Computed values

rhombohedral CaMg4SnBi2 in R-3m, no. 166 | DFT-HSE06 | calculated Eg (direct) 0.91 eV | theoretical density 4.91 g/cm³ | energy above the convex hull of competing phases -2 meV per atom
orthorhombic AlGe8Sb in Imm2, no. 44, (101)-oriented surface | r2SCAN+rVV10 (remark: may be polar) | surface energy 1.12 J m-2
VO in P63/mmc, temperature: 300 | DFT-r2SCAN | 4-phonon to total scattering rate ratio for heat-carrying modes (phonon BTE, r2SCAN, 300 K) 3.7 % | MFP below which phonons contribute 50% of κ_lat at 300 K (r²SCAN, BTE) 115.6 nm
monoclinic LaMg3Sb5Se6S6 in Cm, no. 8 | r2SCANh | ΔHf -0.92 eV per atom
orthorhombic PbV4O12 in Pbcn, no. 60 | DFT-r2SCAN | calculated bandgap energy 1.58 eV
NaBi in P4/mmm | r2SCAN+rVV10 | magnetic moment per atom 0.00 μ_B/atom
cubic VRu3C in Pm-3m, no. 221, (111)-oriented surface | DFT-r2SCAN | E_vac − EF 5.13 eV
Nb2VO4 in Pbcn | r2SCAN+DMFT at 600 K with no U on the anions, paramagnetic, at long wavelengths | long-wavelength refractive index from DMFT 3.03
orthorhombic Na3SnBi2 in Cmcm, no. 63 | r2SCAN+rVV10 | magnetic moment per atom 0.00 μ_B/atom
orthorhombic AgCuB2Se4 in P2221, no. 17, temperature: 900, bands: hse06, doping: 19 | Boltzmann transport with scattering in proportion to the density of states (r2SCAN's bands fitted to HSE06's, with spin-orbit coupling) | Seebeck coefficient at 900 K and an electron concentration of 10¹⁹ cm⁻³ (scattering rate proportional to the DOS) -267 μV K⁻¹ | thermoelectric power for 10¹⁹ holes/cm³ at 900 K in the DOS scattering model 356 μV K⁻¹
orthorhombic InSbSe in Pnma, no. 62, temperature: 600, bands: hse06, carriers: electrons, doping: 19 | AMSET without the carriers' screening of phonons (r2SCAN's bands fitted to HSE06's, with spin-orbit coupling) | AMSET-calculated electron mobility μe at 600 K 106 cm² V⁻¹ s⁻¹ | second-best-axis μn at 600 K computed with AMSET 81 cm² V⁻¹ s⁻¹ | polar optical phonon (POP) fraction of intrinsic electron scattering at 600 K 91 % | intrinsic electron–polar-phonon scattering rate at 600 K 61.5 per ps | electron mobility at n = 10¹⁹ cm⁻³ and 600 K (AMSET) 84 cm² V⁻¹ s⁻¹ | σ (AMSET, ne = 10¹⁹ cm⁻³, T = 600 K) 134 S/cm
trigonal Rh5Ga5Sb in P3m1, no. 156, spin-orbit: if heavy | the Boltzmann equation for a metal (on r2SCAN's electron-phonon coupling, with PBEsol's spin-orbit correction) | ρph(300 K) from r2SCAN with any SOC correction 25.93 μΩ·cm | ρph(300 K) along the best-conducting direction (r2SCAN, SOC-corrected where applicable) 20.88 μΩ·cm | resistivity anisotropy ρ_max/ρ_min (r2SCAN, with any spin-orbit correction) 2.40 | r2SCAN electron mean free path at 300 K, including any spin-orbit correction 13.9 nm | electron mean free time in the Drude model at 300 K 19.8 fs | r2SCAN square-wire resistivity ρ (w = 8 nm, T = 300 K, any SOC correction included) 49.9 μΩ·cm
LaAg3Zn2 in P6/mmm, spin-orbit: if heavy | r2SCAN with the coupling to phonons | linear specific heat coefficient γel (r2SCAN, incl. any SOC correction) 11.51 mJ/(mol K²)
monoclinic CoMn5S4 in Pm, no. 6 | DFT-r2SCAN | calculated Eg (direct) 0.51 eV
tetragonal HgTaO3 in P41212, no. 92 | DFT-r2SCAN | magnetic moment per atom 0.00 μ_B/atom
tetragonal YPaO4 in I41/amd, no. 141 | DFT-r2SCAN | ΔHf -4.02 eV per atom
trigonal CdI in P-3m1, no. 164 | DFT-r2SCAN | ε∞ (r2SCAN) 5.17
trigonal Rb2Na2Sn2Sb2BrCl in P-3m1, no. 164 | strained cells' levels (r2SCAN, without spin-orbit coupling) | CBM deformation potential E_def 2.4 eV
rhombohedral Sc2BiSe in R-3m, no. 166 | DFT-r2SCAN | ΔHf -1.29 eV per atom
Pb4Sb3 in R-3m | G₀W₀@r2SCAN | G0W0 electron lifetime at 2 eV 11.2 fs | electron λ_inel (2 eV, G₀W₀) 13.6 nm | electron λ_inel (5 eV, G₀W₀) 2.4 nm | G0W0 hole lifetime at 2 eV 4.7 fs | inelastic mean free path (IMFP) of 2 eV holes from G₀W₀ 3.2 nm
orthorhombic TaWGe in Ima2, no. 46 | DFT-r2SCAN | theoretical density 15.15 g/cm³ | energy above the convex hull of competing phases 230 meV per atom | atomization energy per atom 6.59 eV per atom | total density of states (TDOS) at EF 0.64 per eV per atom
orthorhombic CuAs2 in Pca21, no. 29, temperature: 300 | Boltzmann equation in r2SCAN | average κL at 300 K (BTE, r2SCAN) 1.95 W/m-K | lattice contribution to the thermal conductivity along the least conducting axis at 300 K, calculated by solving the BTE with the r²SCAN functional 1.40 W/m-K | ratio of maximum to minimum directional lattice thermal conductivity at 300 K from the Boltzmann transport equation with the r2SCAN functional 1.62 | mean relative spectral width of the phonon modes at 300 K from Boltzmann transport theory at the r²SCAN level 3.21 % | ratio of coherence conductivity κc to total lattice thermal conductivity κL at 300 K (BTE with the r2SCAN functional) 10.88 %
trigonal SrCd2Sb2 in P-3m1, no. 164 | r2SCAN+rVV10 | bulk elastic modulus 45 GPa
DyPd2Sn in Fm-3m | DFT-r2SCAN | ΔHf -0.91 eV per atom
orthorhombic In3PS3 in C2221, no. 20 | DFT-HSE06 | calculated Eg (direct) 1.97 eV | theoretical density 4.14 g/cm³ | energy above the convex hull of competing phases 28 meV per atom; vs experimental value: In3PS3 (cubic): density = 4.99 g/cm³
LiBe2AlS4 in P21/c | DFT-r2SCAN | theoretical density 2.20 g/cm³ | energy above the convex hull of competing phases 58 meV per atom | atomization energy per atom 4.36 eV per atom
TiO(SeO3) in P21/c | r2SCAN+rVV10 | ΔHf -1.95 eV per atom
α-As2Te3 in C2/m, no. 12 | r2SCAN+rVV10 | magnetic moment per atom 0.00 μ_B/atom
AlB2-type NbB2 in P6/mmm, spin-orbit: if heavy | linear response in r2SCAN | λ 0.81; vs experimental value: electron–phonon coupling constant = 0.36 (polycrystal, by McMillan's formula, McMillan formula from calorimetric Tc and Debye temperature)
hexagonal SrAgAs in P63/mmc, no. 194, (0001)-oriented surface | r2SCAN+rVV10 | surface energy 1.07 J m-2
zinc-blende CdSe in F-43m, (110) surface | DFT-r2SCAN | surface energy 0.37 J m-2
rhombohedral AgScSe2 in R3m, no. 160 | DFT-r2SCAN | shear modulus G 18 GPa | E-modulus 50 GPa